We ran PBEsol on a (100)-oriented tetragonal AgCl2Cs surface (7.4 Å slab) and found that its calculated Eg is 2.44 eV. In experiments on bulk AgCl2Cs (Cmcm), the band gap is 4.17 eV (powder, UV-vis absorption).